revPBE+D3(BJ) predicts that Al4Se3S in P3m1 has a calculated band gap of 1.3 eV.
r²SCAN gives KRbAl₂Ge₂O₈ in No. 143 (+3% biaxial strain parallel to (0001)) a volume of 17 Å³ per atom.
GGA-PBE predicts that the Eu-Hg-Bi compound Eu₂HgBi in No. 225 has a volume of 31 Å³ per atom.
PET-OMAD-S (machine-learned potential) predicts that Cs₂GeBrI₅ in No. 107 has a shear modulus (Hill average) of 4.51 GPa, a Young's modulus (Hill average) of 11.89 GPa, an elastic constant C11 of 19.19 GPa, an elastic constant C12 of 6.65 GPa, an elastic constant C13 of 8.53 GPa and an elastic constant C33 of 13.43 GPa.
GGA-PBEsol predicts that ordered Ta₁.₅Nb₀.₅O₅ in No. 6 (+4.5% biaxial strain parallel to (100)) has an energy relative to the unstrained cell of 73.96 meV/atom and a mean in-plane stress, positive in tension of 17.90 GPa.
PET-MAD-S 1.6 (machine-learned potential) predicts that platinum monogermanide in No. 216 (remark: without LO-TO splitting) has a highest zone-center phonon frequency of 228 cm⁻¹.
LDA predicts that SnMgO2 in P4mm has a volume of 17 Å³ per atom.
GGA-PBE gives WO3 in P4/nmm a formation energy of -2.1 eV per atom. When WO3 (P21/c) is measured, the formation enthalpy is -200.84 kcal/mol (298 K, yellow form).
GGA-PBE predicts that SrAl₂ZrO₆ (strontium aluminum zirconium oxide) in No. 44 (+1.6% biaxial strain parallel to (001)) has a mean electron effective mass of 1.28 electron masses.
MACE-MPA-0 (machine-learned potential) predicts that Hf2GeSiO8 in I-4 (-2.4% biaxial strain in the (110) plane) has an energy relative to the unstrained cell of 14.07 meV/atom and a mean in-plane stress, positive in tension of -9.264 GPa.
SevenNet-0 (machine-learned potential) predicts that the Mn-Fe-Pd-Ni compound MnFePdNi in No. 99 has an elastic constant C44 of 51.87 GPa, a Poisson's ratio (Hill average) of 0.279, a longitudinal speed of sound in a polycrystal of 4.212 km/s, a transverse speed of sound in a polycrystal of 2.334 km/s and an elastic Debye temperature of 328.8 K.
AM05 gives HfTi3S8 in I-42m (remark: doubtful: the gap is so narrow that the bands may be inverted) a mean electron effective mass of 0.22 electron masses.
rev-vdW-DF2 predicts that Ba₂ZrSnO₆ (barium zirconium tin oxide) in No. 225 (shear strain of +1.2% between the [001] and [110] directions) (remark: doubtful) has a hole mass (harmonic mean over directions) of 1.214 m_e.
MACE-MPA-0 (machine-learned potential) predicts that Pd2GeSi in Pmc21 (remark: without LO-TO splitting) has a highest zone-center phonon frequency of 298 cm⁻¹.
GGA-PBE gives ordered InP₀.₅As₀.₅ in No. 160 a lowest optical phonon at the zone centre (negative if imaginary) of 47.99 cm⁻¹.
r²SCAN gives Bi₂RuTiO₆ (bismuth ruthenium titanium oxide) in No. 123 a density of states within about 0.2 eV of the Fermi level of 0.367 states/eV per atom, a spin polarisation near the Fermi level of -36.37 % and a largest spin moment on one atom of 0.503 μB.
MEAM (force field) predicts that hcp copper (+1% biaxial strain parallel to (112̄0)) has a volume of 12 Å³ per atom. Experimentally, unstrained Cu (Fm-3m) has a volume of 11.60 Å³/atom (diffraction).
SevenNet-l3i5 (machine-learned potential) gives LaLuO2S in P3m1 (+0.75% biaxial strain in the (0001) plane) (remark: without LO-TO splitting) a highest zone-center phonon frequency of 681 cm⁻¹.
GW (G0W0 from PBE) predicts that lanthanum yttrium oxide in No. 156 (P = 5 GPa) has a calculated smallest direct gap of 6.057 eV.
r²SCAN predicts that GeZrO₄ in No. 7 has a mean electron effective mass of 0.96 electron masses.
LDA gives ordered GeSe₀.₅Te₀.₅ in No. 11 a calculated band gap of 0.2 eV.
GGA-PBEsol gives NaMoO₂ (sodium molybdenum oxide) in No. 166 a density of states within about 0.2 eV of the Fermi level of 0.263 states/eV per atom and a mean Fermi velocity of 6.328 10⁵ m/s.
GGA-PBEsol gives merenskyite (palladium ditelluride) (remark: without LO-TO splitting) a highest zone-center phonon frequency of 185 cm⁻¹.
rev-vdW-DF2 predicts that ordered WS₀.₅Te₁.₅ in No. 164 has a density of 9.253 g/cm³, a mean distance to the nearest neighbour of 2.637 Å, a lattice constant a of 3.438 Å, a lattice constant c of 27.43 Å and a mean distance from the W site to its 6 nearest neighbours of 2.660 Å.
GGA-PBE gives a two-dimensional crystal of MnSiS₃ (remark: doubtful: it includes the strain energy of another functional's geometry) a formation energy of -0.4 eV per atom.
HSE06@PBE predicts that Ga₂AlP₃ (gallium aluminum phosphide) in No. 156 has a calculated band gap of 2.2 eV.
HSE06 predicts that a two-dimensional crystal of ordered TiSe₁.₅S₀.₅ (biaxially strained in plane by +1.5%) has a calculated smallest direct gap of 1.567 eV.
LDA predicts that CaF2-type nickel disilicide (+1.5% biaxial strain parallel to (001)) has a density of states within about 0.2 eV of the Fermi level of 0.301 states/eV per atom, a mean Fermi velocity of 6.845 10⁵ m/s, an energy relative to the unstrained cell of 2.340 meV/atom and a mean in-plane stress, positive in tension of 1.998 GPa.
GGA-PBEsol predicts that the Fe-Co-Pd-Ni compound Fe₂CoPd₂Ni₃ in No. 12 (+1.6% equibiaxial strain in (010), other strain components zero) (remark: doubtful) has a mean in-plane stress, positive in tension of 7.531 GPa.
GGA-PBEsol gives ordered Ga₀.₈Al₀.₂As in No. 82 (-2.4% biaxial strain parallel to (001)) a mean electron effective mass of 0.05 electron masses.
TPSS gives HfZrWC (hafnium zirconium tungsten carbide) in No. 187 (-2% strain applied along the [0001] axis) a calculated band gap of 0.0 eV.
GGA-PBE gives the Mn-Fe-Co compound MnFe₂Co in No. 166 (remark: doubtful) a calculated band gap of 0.0 eV.